Simulation summary

crystal  symmetry  case  method  remark  result  experimental value
popovite (As₂Cu₅O₁₀)  -  (001) surface plane  r²SCAN+U  -  surface energy σ 0.73 J m-2  -
AlInO₂  R3̄m, rhombohedral  -  r2SCAN  -  calculated band gap 0.00 eV  -
AuSbSr₂  Fm3̄m, cubic  -  QSGW with the vertex  -  bandgap Eg (QSGW + vertex) 1.05 eV; minimum direct band gap from QSGW with vertex corrections 1.18 eV  -
La₃O₂Sn  I4/mmm, tetragonal  (001) surface plane  r2SCAN  -  r2SCAN E_ads(N₂, molecular) -1.37 eV  -
Ag₂O₄SiZn  Pc, monoclinic  -  r²SCANh  -  E_form -1.64 eV/atom  -
Nb₃Si₂  P4/mbm, tetragonal  (221) surface plane  r2SCAN  -  work function φ 4.29 eV  -
Ho₂Mn₂O₇ pyrochlore  -  -  HSE06  4f levels left out  calculated smallest direct gap 2.72 eV  -
Pd₂ScSn₂  Pmmn, orthorhombic  -  RPBE  −1.54 eV and −1.49 eV on other faces  sulfur adsorption energy calculated with the RPBE functional -2.06 eV  -
Al₅Ni₃Zr₂  R3m, rhombohedral  -  r2SCAN  -  mean atomic volume 14.7 A^3/atom  -
AsCdPSn  Cc, monoclinic  -  HSE06  -  calculated band gap 0.73 eV  -
AgPtSbS2  Cmc21  (150) surface  r2SCAN  -  surface energy σ 0.60 J m-2  -
Pb5Zr2Ti3O15  Pmm2  interstitial N  the study of a defect (r²SCAN, against HSE06's band edges)  -  defect formation energy at mid-gap under the most favorable growth conditions 4.00 eV; interstitial formation energy at mid-gap (elemental reference) 2.97 eV  -
La₂N₃W  C2/m, monoclinic  neutral N vacancy defect, N-rich  r2SCAN  -  formation energy 2.74 eV  -
3R-AgInO₂  -  -  G0W0 with the Wannier-Mott model (from r²SCAN)  estimated for the indirect exciton, with the direct one at 2.59 eV, and with the binding by the Wannier-Mott model  calculated optical band gap (G0W0-BSE) 1.70 eV  band gap 1.9 eV (α, delafossite)
GeNi₅P  P4/mmm, tetragonal  -  r2SCAN  -  net spin moment 0.00 μB per atom  -
Ga10Ge2O19  Cmc21  -  HSE06  -  E_form -1.87 eV/atom  -
Co₂Lu₃Si₃  Cmcm, orthorhombic  -  r2SCAN  -  energy cost of the most favourable interchange of two atoms of different species 1.96 eV  -
Hf2Nb2C3  C2/m  -  PBEsol  -  net spin moment 0.00 μB per atom  -
perovskite LaLuO₃  -  -  HSE06  -  calculated band gap 6.39 eV  optical gap 5.6 eV (at an unstated temperature, on a single crystal)
C₃MoTi₂  Pnma, orthorhombic  -  r2SCAN  -  net spin moment 0.00 μB per atom  -
AlTi₂  I4/mcm, tetragonal  (211) surface plane  r2SCAN  -  surface energy σ 1.80 J m-2  -
CaZnGa3  I-4m2  -  r²SCAN+rVV10  -  calculated band gap 0.00 eV  -
Th2Ir5B4  Fmmm  (010) surface  RPBE  -  RPBE molecular adsorption energy of N₂ -0.87 eV  -
AcMg₆Zn₄  P6̄m2, hexagonal  -  r2SCAN  -  bulk modulus B0 52 GPa  -